Calculated properties

[LAK] Hf2ZrNiSi4 (#6): calculated energy gap = 0.0 eV
[HSE06@PBE] B2SbAs (P-4m2): calculated energy gap = 1.4 eV
[PBE0] orthorhombic MgSiN2, on the lattice of MnSiN2: calculated energy gap = 6.5 eV; vs experimental value: unstrained MgSiN2 (Pna21): band gap = 5.6 eV (X-ray emission and absorption)
[GW (G₀W₀@PBE)] zinc-blende ZnS (F-43m): calculated energy gap = 3.4 eV; vs experimental value: band gap = 3.6 eV (β, 0 K)
[HSE] ScGe2SbTe5 (P3m1), -1% biaxial strain in the (0001) plane: calculated energy gap = 0.7 eV
[HSE03] B4 MgO, +2.25% biaxial strain in the (0001) plane: calculated energy gap = 4.5 eV; vs experimental value: unstrained MgO (magnesia, Fm-3m): band gap = 7.8 eV
[GGA-PBE] Ba2TiNbO6 (#123), -2% uniaxial strain along [100]: calculated energy gap = 0.0 eV
[HSE] Hf2ZrTiO8 (#115): calculated energy gap = 3.7 eV
[GGA-PBEsol] Pb5S2Se2Te (#166): calculated energy gap = 0.3 eV
[GW (G₀W₀@PBE)] ScIn3N4 (#156): calculated energy gap = 1.0 eV
[PBE+rVV10L] herzenbergite (SnS): calculated energy gap = 0.9 eV; vs experimental value: band gap = 1.1 eV
[LAK] Sb4Se3Te3, atomically thin sheet: calculated energy gap = 0.8 eV
[AM05] Cs3RbF4 (#65), -1.5% uniaxial strain along [100]: calculated energy gap = 5.3 eV
[HSE] GaAlN2 (#156): calculated energy gap = 4.2 eV
[LDA] ScB2Sb3 (#187), on the lattice of AlB2Sb3: calculated energy gap = 0.0 eV
[GGA-PBEsol] TaMo2N3 (P-3m1), +0.75% biaxial strain in the (10-10) plane: calculated energy gap = 0.0 eV
[GGA-PBE] NiAu (R-3m), -3% biaxial strain in the (0001) plane: calculated energy gap = 0.0 eV
[GLLB-SC] HgZnS2 (#160), -2.4% biaxial strain in the (11-20) plane, other dimensions held: calculated energy gap = 1.5 eV
[HSE06@PBE] OsSb2 (#58), -1% uniaxial strain along [100]: calculated energy gap = 0.7 eV; vs experimental value: unstrained OsSb2 (Pnnm): band gap = 0.21 eV (powder, 298 K, diffuse reflectance)
[LDA] h-BN (P63/mmc): calculated energy gap = 3.4 eV; vs experimental value: band gap = 5.9 eV (h-BN, approximate)
[GGA-PBEsol] Ni3Cu3Sn2 (#25): calculated energy gap = 0.0 eV
[HSE06@PBE] Cd2HfGeO6 (R3): calculated energy gap = 3.4 eV
[LDA] Ga2InC2 (#139): calculated energy gap = 0.0 eV
[HSE06@PBE] CaGe2SiS5 (#8): calculated energy gap = 1.1 eV
[HSE06@PBE] Li2NbBiO6 (R3), +3.6% biaxial strain in the (0001) plane, other dimensions held: calculated energy gap = 2.5 eV
[GGA-PBE] GeSnO4 (#14), +0.8% biaxial strain in the (001) plane: calculated energy gap = 0.7 eV
[GGA-PBE] β-Si3N4: calculated energy gap = 4.3 eV; vs experimental value: Si3N4 (amorphous): band gap = 5.0 eV (approximate value)
[GGA-PBEsol] RuNiSi2 (P21), +1.6% uniaxial strain along [001]: calculated energy gap = 0.0 eV
[GW (G₀W₀@PBEsol)] La2O2Te (#139): calculated energy gap = 3.1 eV
[HSE06@PBE] ZnCdC2O6 (R-3): calculated energy gap = 5.3 eV
[HSE06@PBE] Li2TaNbSe6 (#146): calculated energy gap = 1.2 eV
[HSE06@PBE] Bi3SbTe6, atomically thin sheet, +1.2% uniaxial strain along a shortest lattice vector: calculated energy gap = 1.2 eV